Computed values

At the DFT (r2SCAN) level, UBeSi [P63/mmc] shows a formation energy of -0.36 eV per atom.

According to DFT (r2SCAN), MnMg6LiO8 [P4/mmm, No. 123] (remark: the magnetic order is undecided) has a net magnetic moment of 0.25 μB per atom.

At the r2SCAN+U level, orthorhombic perovskite CoNaF3 shows a density of 3.94 g/cm³ and an energy above competing phases of -28 meV/atom.

According to PBEsol+U+V (U and V by linear response), V3O4 [I41md, No. 109] (element: V) has a largest moment of an atom by PBEsol+U+V of 1.89 μB.

At the r2SCAN+U level, TaScMn2O6 [R3, No. 146] shows a density of 6.17 g/cm³ and an energy above competing phases of 6 meV/atom.

At the r2SCAN+rVV10 level, InScS2 [R-3m, No. 166] shows a net magnetic moment of 0.00 μB per atom.

According to r2SCAN+U, MnHAsO3 [C2/m, No. 12] has a net magnetic moment of 0.00 μB per atom.

According to PBE force theorem, mean field, Ni8Li [I4/mmm, No. 139] (transition: Curie) has a mean-field Curie temperature by the force theorem of 358 K.

According to DFT (r2SCAN), Mn2CoRb2S4 [C222, No. 21] has a volume of 23.6 Å³ per atom.

At the DFT (r2SCAN) level, PbInTi6 [Fm-3m, No. 225] (no spin) shows a theoretical band gap of 0.00 eV.

According to r2SCAN+rVV10, BiCsS2 [R-3m, No. 166] has a formation energy of -0.94 eV per atom.

According to r2SCAN+rVV10, PtRb2As2S6 [P-3, No. 147] has a formation energy of -0.68 eV per atom.

At the DFT (r2SCAN) level, Zr2CH [P3m1] shows a net magnetic moment of 0.16 μB per atom.

At the r2SCAN+U+rVV10 with independent particles and HSE06's gap, at 589 nm level, scacchite (manganous chloride) [R-3m, No. 166] (gap: HSE06, wavelength: 589, thickness: 500) shows a refractive index at 589 nm, if that lies below the direct gap of 1.85 and a birefringence at 589 nm, if that lies below the direct gap of 0.050.

According to r2SCAN+rVV10, GdCBr [C2/m, No. 12] has a density of 6.25 g/cm³, an energy above competing phases of -25 meV/atom, a cohesive energy of 5.76 eV/atom and a states at Fermi level of 0.28 per eV per atom.

At the DFT (r2SCAN) level, L12 Rh3Zr shows a net magnetic moment of 0.00 μB per atom.

According to DFT (r2SCAN), Ba2CuReO6 [Imm2] has a density of 7.49 g/cm³, an energy above competing phases of 26 meV/atom and a cohesive energy of 5.51 eV/atom.

According to DFT (r2SCAN), disilver selenide [Cmcm, No. 63] has a formation energy of -0.11 eV per atom. In experiments on Ag2Se (P212121), the formation enthalpy is -43 kJ/mol (298 K, thermochemical tables).

At the r2SCAN+rVV10 level, BiLuCl6 [Amm2, No. 38] shows a formation energy of -1.91 eV per atom.

At the DFT-PBE level, LaPtAl2Si [I4mm] shows a density of 7.02 g/cm³, a cohesive energy of 5.20 eV/atom and a states at Fermi level of 0.29 per eV per atom.

According to hybrid DFT (HSE06), nitrosyl iodide [Pnma, No. 62] has a theoretical band gap of 2.00 eV.

According to hybrid DFT (HSE06), MnTlF4 [C2/c, No. 15] has a narrowing of the HSE06 gap on aligning the spins of 0.17 eV and a HSE06 gap with parallel spins of 3.57 eV.

At the rev-vdW-DF2 level, Lu2CI2 [R-3m, No. 166] shows a net magnetic moment of 0.00 μB per atom.

According to r2SCAN+U, BaFe4O7 [P-31c] has a formation energy of -1.99 eV per atom.